Calculated properties

At the MACE-MPA-0+D3(BJ) (machine-learned potential) level, alpha-platinum(IV) oxide (#186) shows a volume of 12.2 Å³ per atom. According to TPSS, Ni substituting for Zn in Be4PdZn (F-43m) (1 in 4) has a density of states within about 0.4 eV of the Fermi level of 0.181 states/eV per atom. At the HSE06@PBE level, sellaite (magnesium difluoride) shows a calculated smallest direct gap of 9.105 eV. Experimentally, it has a band gap of 12.4 eV (reflectance). According to r2SCAN+rVV10, Ta substituting for Mo in NbMoAl10 (R-3) (1 in 4) has a density of states within about 0.4 eV of the Fermi level of 0.218 states/eV per atom. According to PBEsol, PdPtSe2S2 (#14) has a lowest optical phonon at the zone centre (negative if imaginary) of 10.56 cm⁻¹. At the PBE+D3(BJ) level, Cl substituting for Se (Cl_Se) in VWS3Se (#156) (doped with 25% chlorine) shows a density of states within about 0.4 eV of the Fermi level of 0.325 states/eV per atom. According to MACE-MPA-0 (machine-learned potential), ordered CuS0.5Se0.5 (#156) has an energy of formation of -0.14 eV per atom. At the LDA (VWN) level, N substituting for C (N_C) in Si4GeC3 (#215) (doped with 16.7% nitrogen) shows a density of states within about 0.4 eV of the Fermi level of 0.076 states/eV per atom. According to PET-OMat-S (machine-learned potential), a neutral Sb-on-P antisite in Al3InPAs2Sb (Amm2) (32-atom cell, from the pure elements) has a defect formation energy of 1.08 eV. According to PBE, Ga substituting for Zn (Ga_Zn) in CdSb-type zinc monoarsenide (doped with 6.25% gallium) has a lattice constant a of 5.767 Å, a lattice constant b of 7.348 Å, a lattice constant c of 7.677 Å, a mean distance from the doped site to its 5 nearest neighbours of 2.646 Å and a change in volume per atom of 0.942 %. At the r2SCAN level, Pb substituting for Al (Pb_Al) (next to 3 As and 1 Sb) in Al4GaAs3Sb2 (#8) (1-in-12 replacement) shows a lattice constant a of 7.263 Å, a lattice constant b of 20.85 Å, a lattice constant c of 4.213 Å, a mean distance from the doped site to its 4 nearest neighbours of 2.829 Å and a change in volume per atom of 2.689 %. According to MACE-MPA-0+D3(BJ) (machine-learned potential), Hf4Si3GeO16 (P-43m) has a shear modulus (Hill average) of 18.93 GPa, a Young's modulus (Hill average) of 53.55 GPa, a highest zone-centre vibration of the computed cell of 1020 cm⁻¹, an energy of mixing from HfSiO4 and HfGeO4 in the F-43m structure of 1.242 meV/atom, a Poisson's ratio (Hill average) of 0.415 and a longitudinal speed of sound in a polycrystal of 6.295 km/s. At the PBE level, a slab cut parallel to the (111) plane of InSc3 (about 8 Å thick, with magnesium in place of the outermost indium) shows a density of states within about 0.2 eV of the Fermi level of 1.740 states/eV per atom. According to LAK, the (11-20) h-magnesia surface (film 7.0 angstroms in thickness) has an ionization potential of 5.68 eV. When MgO (Fm-3m) is measured, the ionisation energy is 9.1 eV (UPS). At the PBEsol level, the (0001) surface of hcp In (P63/mmc) (15.8 Å film) shows a surface energy of 0.44 J/m². Experimentally, In (I4/mmm) has a mean surface energy of 0.63 J/m² (generally measured just below the melting point). According to PBEsol, a slab cut parallel to the (010) plane of cobalt monoboride (about 11 Å thick, with aluminum in place of the outermost boron) has a net moment of 0.08 μB per atom. According to PBEsol, a slab cut parallel to the (111) plane of strontium difluoride (about 10 Å thick, with hydrogen in place of the outermost fluorine) has an ionization potential of 5.59 eV. According to PBE, a two-dimensional crystal of molybdenum(IV) sulfide has an electron affinity of 4.25 eV. At the rev-vdW-DF2 level, a sheet of Ga2Se2Te (R-3m) (2 layers) shows a density of states within about 0.2 eV of the Fermi level of 0.291 states/eV per atom. According to PBE+D3(BJ), the (10-11) hexagonal diamond elemental tin surface (H-terminated 8.8 Å slab) has a calculated band gap of 0.65 eV. As measured, bulk Sn (Fd-3m) has a band gap of 0 eV (at an unstated temperature). At the rigid-ion Morse (force field) level, the (001) surface of MgSiO3 (C2/m) (11.0 Å film) shows a surface energy of 1.60 J/m². At the PBE level, the (010) tungsten diphosphide surface (#36) (film 5.6 angstroms in thickness) shows a surface energy of 1.37 J/m². According to PBE, the (101) indium(II) telluride surface (#140) (film 10.8 angstroms in thickness) has a work function of 4.19 eV. According to MACE-MPA-0 (machine-learned potential), a neutral vacancy on the O sublattice (V_O) (site 2 of 2) in barium tin oxide (#65) (referenced to the elemental phases, 30 atoms per supercell, biaxial ε_∥ = -1.2% in (110)) has a defect formation energy of 3.91 eV.